DFT results

| Formula | Space group | System | Functional | Remark | Result | measured |
|---|---|---|---|---|---|---|
| anti-Ruddlesden–Popper Ba4As2O | I4/mmm | - | the RPA on formation and cohesion (on r2SCAN's orbitals) | - | RPA formation energy -1.74 eV atom⁻¹; E_coh (RPA) 3.93 eV atom⁻¹ | - |
| Mn2FeAl8 | Cmcm | non-spin-polarized | DFT (r2SCAN) | - | cell volume per atom 13.8 A^3/atom | - |
| BaZnSnSe4 | P31 | - | DFT (r2SCAN) | - | cell volume per atom 30.8 A^3/atom | - |
| CrFeGe | Pnma | - | DFT (r2SCAN) | - | max. atomic moment 3.02 Bohr magnetons; magnetization 0.00 T; abs((N_↑ − N_↓)/(N_↑ + N_↓)) at E_F 0.00 %; lowest energy among non-FM spin configurations, referenced to FM -20 meV per magnetic atom | - |
| ErMn2Ge2 | I4/mmm | - | DFT (r2SCAN) | 4f moments left out | net moment per magnetic atom from an unconstrained noncollinear calculation 2.29 Bohr magnetons; net magnetization after relaxing the spin orientations 0.61 T | - |
| Co3NiAlSi3 | Pm | - | DFT (r2SCAN) | the magnetic order is undecided | max. atomic moment 0.72 Bohr magnetons; magnetization 0.18 T; abs((N_↑ − N_↓)/(N_↑ + N_↓)) at E_F 30 %; lowest energy among non-FM spin configurations, referenced to FM 2 meV per magnetic atom | - |
| NbCrPt5 | C2/m | - | DFT (r2SCAN) | - | max. atomic moment 3.13 Bohr magnetons; magnetization 0.00 T; abs((N_↑ − N_↓)/(N_↑ + N_↓)) at E_F 0.00 %; lowest energy among non-FM spin configurations, referenced to FM -147 meV per magnetic atom | - |
| TlCu3Ti2Te5 | Cmcm | - | DFT (r2SCAN) | the magnetic order is undecided | max. atomic moment 0.98 Bohr magnetons; magnetization 0.09 T; abs((N_↑ − N_↓)/(N_↑ + N_↓)) at E_F 75 %; lowest energy among non-FM spin configurations, referenced to FM 2 meV per magnetic atom | - |
| double perovskite Ba2GdRuO6 | - | - | DFT (r2SCAN) | - | computed band gap E_g 0.93 eV | - |
| NiCu4P2 | Cmcm | - | r2SCAN+rVV10 | - | cell volume per atom 12.6 A^3/atom | - |
| Ti2GeN | P63/mmc | (10-10) surface | DFT (r2SCAN) | - | specific surface energy 1.47 J/m^2 | - |
| NiVO(AsO4) | C2/c | - | r2SCAN+U | - | ρ 4.70 g cm⁻³; energy above the convex hull of competing phases 50 meV atom⁻¹ | - |
| bismuth(III) oxide | Pnma | - | DFT (r2SCAN) | - | cell volume per atom 18.4 A^3/atom | Bi2O3 (P-421c): volume = 16.91 Å³/atom (diffraction) |
| CoPd2ZrO6 | P-1 | - | r2SCAN+U | - | ρ 6.70 g cm⁻³ | - |
| Cs2Au2Sn | Fdd2 | - | hybrid DFT (HSE06) | - | computed E_g (direct) 0.86 eV; computed band-gap energy (incl. SOC) 0.75 eV | - |
| Cu4I3Br | Pm | - | hybrid DFT (HSE06) | - | computed band gap E_g 2.77 eV | - |
| Ir3Pt2P2 | C2/m | - | r2SCAN+rVV10 | - | cell volume per atom 14.7 A^3/atom | - |
| lithium tetrachloroaluminate | P21/c | - | PBE0 | - | computed E_g (direct) 7.82 eV; ρ 1.63 g cm⁻³; energy above the convex hull of competing phases -39 meV atom⁻¹ | - |
| Ni3Ga2Sb4 | C2/m | - | r2SCAN+rVV10 | - | ΔH_f -0.24 eV atom⁻¹ | - |
| TaMo2C2 | R-3m | - | DFT (r2SCAN) | - | ρ 11.03 g cm⁻³; energy above the convex hull of competing phases 64 meV atom⁻¹; energy of cohesion 7.18 eV atom⁻¹; DOS(E_F) 0.44 per eV per atom | - |
| beryllium diphosphide | I-42d | - | r2SCAN+rVV10 | - | magnetization M 0.00 μ_B/atom | - |
| Sr3Ni8B8 | C2/m | - | DFT (r2SCAN) | - | cell volume per atom 13.5 A^3/atom | - |
| InGaS | P-3m1 | - | r2SCAN+rVV10 | - | ρ 5.48 g cm⁻³; energy above the convex hull of competing phases 149 meV atom⁻¹; energy of cohesion 3.29 eV atom⁻¹; DOS(E_F) 0.32 per eV per atom | - |
| Fr4SnTe4 | I-42m | - | r2SCAN+rVV10 | - | ρ 5.40 g cm⁻³; energy above the convex hull of competing phases 25 meV atom⁻¹ | - |